DFT results

1. Na2MgGeTe4 in I-42m: GGA-PBEsol (remark: doubtful: the gap is so narrow that the bands may be crossed or inverted) theoretical band gap 0.05 eV
2. Cd$_3$La$_2$Ca in P4/mmm, tetragonal: HISS theoretical band gap 0.00 eV
3. AlNi$_6$Zr in P4/mmm, tetragonal, -1.5% isotropic strain within the (110) plane: vdW-DF-cx theoretical band gap 0.00 eV
4. Cd$_2$KCsSPo$_2$ in Cm, monoclinic: r²SCANh theoretical band gap 1.89 eV
5. ScKO$_2$ in P4/nmm, tetragonal: HSE theoretical band gap 5.15 eV
6. BiCdS$_2$Br in C2/m, monoclinic: HSE theoretical band gap 2.58 eV
7. La$_4$TeSe$_3$At$_4$ in Cm, monoclinic: SCAN+rVV10 theoretical band gap 2.26 eV
8. ordered SnS$_{0.8}$Se$_{0.2}$ in I4/mmm, tetragonal, at the lattice parameters of Pb$_5$S$_4$Se: HSE theoretical band gap 0.24 eV; vs experiment: SnS0.8Se0.2 (alloy, orthorhombic, Pnma): smallest direct gap = 1.2 eV (film, UV-Vis transmission)
9. Al$_4$Ni in R$\bar{3}$m, rhombohedral: HISS theoretical band gap 0.00 eV
10. In$_4$Sr$_3$O$_9$ in R3, rhombohedral, at the lattice parameters of Sr$_3$Lu$_4$O$_9$: HSE theoretical band gap 2.90 eV
11. SrGaTaS5 in C2/c: r²SCAN+D3(BJ) theoretical band gap 0.46 eV
12. AlRh$_3$ in I4/mmm, tetragonal: GGA-PBEsol theoretical band gap 0.00 eV
13. Al$_3$Ga$_2$P$_3$Sb$_2$ in R3m, rhombohedral: B3LYP theoretical band gap 0.91 eV
14. Zn$_2$HgCdSe$_4$ in P3m1, trigonal, 2 GPa: DD-r²SCANH theoretical band gap 1.41 eV
15. Cu$_2$AgIr in P4/mmm, tetragonal, 5 GPa: r²SCAN theoretical band gap 0.00 eV
16. Zr3Ru in Immm: MS-PBEl theoretical band gap 0.00 eV
17. Ba3SiO in Imma, at 6 GPa: HSE theoretical band gap 0.22 eV; vs experiment: Ba3SiO (orthorhombic inverse perovskite, Pnma) at ambient pressure: band gap = 0.62 eV (ceramic, 300 K, diffuse reflectance)
18. TaTlCsSI$_5$ in Imm2, orthorhombic: HSE theoretical band gap 1.88 eV
19. AlZn$_3$ScO$_6$ in R3m, rhombohedral: DD-r²SCANH theoretical band gap 5.08 eV
20. PdRb$_2$H$_4$ in P4$_2$/mnm, tetragonal: PBEsol+DMFT theoretical band gap 3.39 eV
21. AuSrP in Cmc2$_1$, orthorhombic: HSE theoretical band gap 0.55 eV
22. Pd$_3$Sc$_2$Mg in P4/mmm, tetragonal, +1.2% uniaxial deformation along [110]: mBEEF theoretical band gap 0.00 eV
23. Ga$_2$AlZr$_6$N$_3$ in C2/m, monoclinic: r²SCAN+rVV10 theoretical band gap 0.00 eV
24. GaZn$_2$LaMg in I$\bar{4}$m2, tetragonal: HSE theoretical band gap 0.00 eV
25. FeAuF6 in R-3, -0.8% biaxial strain in the (10-10) plane: HSE theoretical band gap 2.60 eV
26. Sc$_4$CS$_3$ in Cmmm, orthorhombic: TM theoretical band gap 0.00 eV
27. PtRhIrTi in Pmmm, orthorhombic, +1.5% uniaxial deformation along [100]: HSE theoretical band gap 0.00 eV
28. Ga$_2$In$_2$SSe$_3$ in Cm, monoclinic: DD-RSH-CAM theoretical band gap 1.88 eV
29. AlSc$_2$N$_3$ in P$\bar{3}$m1, trigonal, -0.5% isotropic strain within the (0001) plane: r²SCAN theoretical band gap 0.77 eV
30. Zr$_3$S$_3$Se$_2$Te in Cm, monoclinic, +0.75% isotropic strain within the (001) plane: r²SCAN+D3(BJ)-ATM theoretical band gap 0.33 eV
31. Sn$_2$Au$_2$LaBa in P$\bar{3}$m1, trigonal, [0001] axis strained by +1.5%, remaining dimensions unchanged: mTASK theoretical band gap 0.00 eV
32. Zn$_2$CaO$_3$ in P6$_3$mc, hexagonal: DD-r²SCANH theoretical band gap 3.96 eV